compound, symmetry, functional, B0 [GPa], experiment
AlCuV4C2, "P-6m2, hexagonal", DFT-r2SCAN, 190, -
Zn2SnO4 (dizinc stannate), "Cmmm, orthorhombic", DFT-r2SCAN, 169, "Zn2SnO4 (inverse cubic spinel, Fd-3m): bulk modulus = 150 GPa (300 K, high-pressure synchrotron powder XRD)"